Simulation summary

Q: What does r2SCAN give for BaPb5 (P6/mmm)?
A: The density of states within about 0.2 eV of the Fermi level is 0.462 states/eV per atom.

Q: What does HSE06 give for rhombohedral ZnInAsS (R3m) (in the unit cell of CdInAsS)?
A: The calculated band gap is 0.65 eV.

Task: estimate the r2SCAN result for orthorhombic Nb₃C (Cmcm).
Answer: density 8.345 g/cm³, mean distance to the nearest neighbour 2.398 Å, lattice constant a 3.256 Å, lattice constant b 9.405 Å, lattice constant c 7.558 Å and mean distance from the Nb site to its first shell of neighbours 2.771 Å

Q: What does PET-OMat-S (machine-learned potential) give for monoclinic CuMn₃Ag₂ (Pm) (remark: doubtful)?
A: The volume is 15.3 Å³/atom.

Q: What does SevenNet-l3i5 (machine-learned potential) give for orthorhombic CuAlSSe (I2₁2₁2₁) (under biaxial strain of +3% in the (010) plane, other dimensions fixed)?
A: The energy relative to the unstrained cell is 16.78 meV/atom and the mean in-plane stress, positive in tension is 4.149 GPa.

Task: estimate the r2SCAN result for monoclinic Cr₃MnO₈ (Cm).
Answer: volume 10.8 Å³/atom

Q: What does PET-MAD-S 1.6 (machine-learned potential) give for rhombohedral Ag₃AsSe₃ (R3c) (+1.5% (0001) biaxial strain)?
A: The volume is 24.1 Å³/atom.
As measured, unstrained Ag3AsSe3 (R3c) has a volume of 23.06 Å³/atom (diffraction).

Q: What does SevenNet-0+D3(BJ) (machine-learned potential) give for tetragonal Al₃PAs₂ (I4̄m2)?
A: The volume is 21.9 Å³/atom.

Q: What does MACE-MPA-0 (machine-learned potential) give for tetragonal W₂Ir₄CuNi (P4/nmm)?
A: The elastic constant C44 is 163.3 GPa, the Poisson's ratio (Hill average) is 0.308, the longitudinal speed of sound in a polycrystal is 5.215 km/s, the transverse speed of sound in a polycrystal is 2.747 km/s and the elastic Debye temperature is 378.8 K.

Task: estimate the mBJ result for rhombohedral Sr₃Ta₂O₈ (R3̄m) (remark: doubtful).
Answer: hole mass (harmonic mean over directions) 2.795 m_e

Q: What does AM05 give for tetragonal Ba₂Cu₂NiO₂Se₂ (I4/mmm)?
A: The calculated band gap is 0.00 eV.

Q: What does GLLB-SC give for monoclinic Si₂H₂Cl₄ (P2₁/c)?
A: The calculated smallest direct gap is 7.380 eV.